DFT results

We ran r²SCAN on anduoite (RuAs2) and found that its bulk modulus is 162 GPa.
When CdIn2Se2Te2 in C2 is calculated with PBEsol+D3(BJ), the bulk modulus is 38 GPa.
We ran PET-MAD-S 1.6 (machine-learned potential) on monoclinic PdAg2Cu3Sn2 intermetallic in Pm and found that its bulk modulus is 106 GPa.
When monoclinic PdPtNi2 intermetallic in P2/m is calculated with SevenNet-0 (machine-learned potential), the bulk modulus is 200 GPa.
When hexagonal MgIn2GeO6 in P-6m2 is calculated with MACE-MPA-0 (machine-learned potential), the bulk modulus is 139 GPa.
When orthorhombic Al5P2As3 in Imm2 is calculated with PET-MAD-S 1.6+D3(BJ) (machine-learned potential), the bulk modulus is 74 GPa.
When collapsed tetragonal LaFe2As2 in I4/mmm is calculated with PBEsol, the bulk modulus is 115 GPa.
When trigonal yttrium indium nitride YInN2 in P3m1 is calculated with PBEsol, the bulk modulus is 112 GPa.
When orthorhombic barium strontium zirconium oxide BaSrZr2O6 in Pmm2 is calculated with rigid-ion Morse (force field) (remark: doubtful), the bulk modulus is 181 GPa.
We ran PBEsol on trigonal aluminum indium nitride Al2InN3 in P-3m1 and found that its bulk modulus is 229 GPa.
We ran MACE-MPA-0 (machine-learned potential) on rhombohedral Ge9Si5 in R3m and found that its bulk modulus is 76 GPa.
Experimentally, InSb (F-43m) has a bulk modulus of 46 GPa (zincblende). We ran PET-OMat-S (machine-learned potential) on the indium antimonide InSb and found that its bulk modulus is 38 GPa.
As measured, GaAs (zincblende, F-43m) has a bulk modulus of 74.8 GPa. We ran PBEsol on rock-salt GaAs in Fm-3m and found that its bulk modulus is 83 GPa.
We ran PET-OMat-S (machine-learned potential) on tetragonal AlTiCN in P4/mmm and found that its bulk modulus is 244 GPa.
When tetragonal magnesium lead bismuth bromide Mg2PbBiBr3 in P4/mmm is calculated with PET-OMat-S (machine-learned potential), the bulk modulus is 31 GPa.
When FeS (troilite, P-62c) is measured, the bulk modulus is 82 GPa (single crystal, 298 K, DAC XRD compression). When mackinawite (FeS) in P4/nmm is calculated with r²SCAN+rVV10, the bulk modulus is 58 GPa.
In the lab, Sn3N4 (γ, spinel, Fd-3m) shows a bulk modulus of 149 GPa (equation of state). We ran PET-MAD-S 1.6 (machine-learned potential) on beta-Sn3N4 and found that its bulk modulus is 115 GPa.
When Al2SbAs in R3m is calculated with PET-OMat-S (machine-learned potential), the bulk modulus is 57 GPa.
When rhombohedral scandium gallium magnesium oxide ScGaMgO4 in R3m is calculated with SevenNet-l3i5+D3(BJ) (machine-learned potential), the bulk modulus is 156 GPa.
In the lab, HgTe (4-coordinated) shows a bulk modulus of 42.3 GPa. When cinnabar HgTe in P3121 is calculated with optB88-vdW, the bulk modulus is 23 GPa.
When rhombohedral Cd6As3Bi in R-3m is calculated with MACE-MPA-0 (machine-learned potential), the bulk modulus is 34 GPa.
We ran MACE-MPA-0 (machine-learned potential) on ZrTa7C8 in I4/mmm and found that its bulk modulus is 368 GPa.
We ran MACE-MPA-0 (machine-learned potential) on CaPbPt3O8 in R3m and found that its bulk modulus is 107 GPa.
When CuPt-ordered In2PAs in R3m is calculated with GFN1-xTB (tight binding), the bulk modulus is 60 GPa.
We ran PW91 on tetragonal Ba3In2O5Cl2 in I4/mmm and found that its bulk modulus is 64 GPa.
When trigonal PtSeTe in P3m1 is calculated with PBE+D3(BJ), the bulk modulus is 75 GPa.
When trigonal gallium indium nitride Ga5In3N8 in P3m1 is calculated with PBE, the bulk modulus is 146 GPa.
In experiments on AlBO3 (R-3c), the bulk modulus is 207.2 GPa (synchrotron powder XRD in a diamond anvil cell at room temperature). When calcite-type AlBO3 is calculated with PBE, the bulk modulus is 203 GPa.
When rhombohedral Al2PAs in R3m is calculated with PBEsol, the bulk modulus is 79 GPa.
We ran PET-OMat-S (machine-learned potential) on monoclinic cobalt platinum iridium silicide Co2PtIrSi4 in Pm and found that its bulk modulus is 187 GPa.
When monoclinic cesium gold copper oxide Cs2AuCuO2 in C2/m is calculated with MACE-MPA-0 (machine-learned potential), the bulk modulus is 18 GPa.
Experiment gives InN (wurtzite, P63mc) a bulk modulus of 125.5 GPa (fitted with unusually high pressure derivative 12.7, angle-dispersive X-ray diffraction). When zinc blende InN is calculated with LDA, the bulk modulus is 147 GPa.